MACE-MPA-0 (machine-learned potential) predicts that ordered W0.75Mo0.25O3 (P4, tetragonal) (remark: without LO-TO splitting) has a top optical phonon of 1022 cm-1. SevenNet-l3i5 (machine-learned potential) predicts that Sr3HfZrO7 (I4mm, tetragonal) (remark: without LO-TO splitting) has a top optical phonon of 680 cm-1. SevenNet-0 (machine-learned potential) gives gallium antimonide-I (remark: without LO-TO splitting) a top optical phonon of 182 cm-1. When it is measured, the highest zone-centre phonon is 225.6 cm⁻¹ (zinc blende, Raman scattering). PBEsol predicts that ZrSiO4 (F-43m) (-0.5% biaxial strain in the (110) plane) (remark: without LO-TO splitting) has a top optical phonon of 1050 cm-1. In the lab, unstrained ZrSiO4 (zircon, tetragonal, I41/amd) shows a highest zone-centre phonon of 1008 cm⁻¹ (Raman spectroscopy). MACE-MPA-0 (machine-learned potential) gives Ta2NbCN2 (Pm, monoclinic) (remark: without LO-TO splitting) a top optical phonon of 566 cm-1. PBEsol+D3(BJ) gives Bi2Te2S (R-3m, rhombohedral) (under biaxial strain of +2.4% in the (0001) plane) (remark: without LO-TO splitting) a top optical phonon of 194 cm-1. SevenNet-l3i5 (machine-learned potential) gives Ag4OI2 (I4/mmm, tetragonal) (remark: without LO-TO splitting) a top optical phonon of 443 cm-1. r2SCAN gives InSnTe2 (P4/mmm) (+1% biaxial strain in the (001) plane) (remark: without LO-TO splitting) a top optical phonon of 100 cm-1. PBEsol predicts that CdHgZnS3 (P3m1, trigonal) (under biaxial strain of -3.6% in the (0001) plane) (remark: without LO-TO splitting) has a top optical phonon of 340 cm-1. r2SCAN predicts that barium aluminum tantalate (Fm-3m, cubic) (remark: without LO-TO splitting) has a top optical phonon of 782 cm-1. MACE-MPA-0+D3(BJ) (machine-learned potential) gives ordered MgGa0.5Al1.5O4 (Cm, monoclinic) (remark: without LO-TO splitting) a top optical phonon of 807 cm-1. SevenNet-0 (machine-learned potential) predicts that YScInN3 (Imm2, orthorhombic) (remark: without LO-TO splitting) has a top optical phonon of 515 cm-1. SevenNet-l3i5 (machine-learned potential) predicts that BiRuO3 (R3c, rhombohedral) (remark: without LO-TO splitting) has a top optical phonon of 548 cm-1. MACE-MPA-0 (machine-learned potential) gives ordered In0.6Al0.4As (Imm2, orthorhombic) (remark: without LO-TO splitting) a top optical phonon of 334 cm-1. PBE gives vacancy-ordered double perovskite cesium tin(IV) iodide (under biaxial strain of -0.5% in the (110) plane) (remark: without LO-TO splitting) a top optical phonon of 151 cm-1. r2SCAN gives YAl2Si2 (P-3m1, trigonal) (at 8 gigapascals) (remark: without LO-TO splitting) a top optical phonon of 427 cm-1. rev-vdW-DF2 predicts that PbSnBr4 (R-3m, rhombohedral) (remark: without LO-TO splitting) has a top optical phonon of 157 cm-1. PBE gives ordered AlAs0.75P0.25 (P-43m, cubic) (remark: without LO-TO splitting) a top optical phonon of 385 cm-1. PET-MAD-S 1.6 (machine-learned potential) predicts that MgCuAsCl (I-4m2, tetragonal) (remark: without LO-TO splitting) has a top optical phonon of 358 cm-1. PET-MAD-S 1.6 (machine-learned potential) gives NbMo2 (Fmmm, orthorhombic) (remark: without LO-TO splitting) a top optical phonon of 209 cm-1. PBE predicts that Nb3VC2 (P3m1, trigonal) (+4.5% shear, axes [1-100] and [11-20]) (remark: without LO-TO splitting) has a top optical phonon of 666 cm-1. PET-OMAD-S (machine-learned potential) predicts that RhIrO4 (Cmmm, orthorhombic) (at 12 gigapascals) (remark: without LO-TO splitting) has a top optical phonon of 804 cm-1. r2SCAN gives yttrium platinum antimonide (F-43m, cubic) (remark: without LO-TO splitting) a top optical phonon of 184 cm-1. SevenNet-l3i5 (machine-learned potential) predicts that PtRu3SiGe3 (Pm, monoclinic) (remark: without LO-TO splitting) has a top optical phonon of 351 cm-1. SevenNet-l3i5 (machine-learned potential) predicts that BiRuFe2O6 (R3, rhombohedral) (remark: without LO-TO splitting) has a top optical phonon of 546 cm-1. PET-MAD-S 1.6 (machine-learned potential) gives Pd2Mg3 (P-3m1, trigonal) (remark: without LO-TO splitting) a top optical phonon of 283 cm-1. PET-OMAD-S (machine-learned potential) gives LiZn2 (P6/mmm, hexagonal) (remark: without LO-TO splitting) a top optical phonon of 288 cm-1. PBE gives B2 CoFe (Pm-3m) (-2% uniaxial strain along [110]) (remark: without LO-TO splitting) a top optical phonon of 251 cm-1. PBE predicts that hcp magnesium (P63/mmc, hexagonal) (under biaxial strain of -2.4% in the (11-20) plane) (remark: without LO-TO splitting) has a top optical phonon of 262 cm-1. As measured, unstrained Mg (hcp, P63/mmc) has a highest zone-centre phonon of 7.23 THz (290 K, Γ3+ mode, from force-constant fit to measured phonon data). MACE-MPA-0 (machine-learned potential) gives MnCrAl2 (Fm-3m, cubic) (with the lattice vectors of MnCrGa2) (remark: without LO-TO splitting) a top optical phonon of 263 cm-1. PET-OMat-S (machine-learned potential) predicts that ordered Hg0.5Zn0.5Se0.5Te0.5 (P3m1, trigonal) (under biaxial strain of +1.5% in the (11-20) plane) (remark: without LO-TO splitting) has a top optical phonon of 182 cm-1. PBEsol gives a 2D sheet of tungsten ditelluride (remark: without LO-TO splitting) a top optical phonon of 249 cm-1.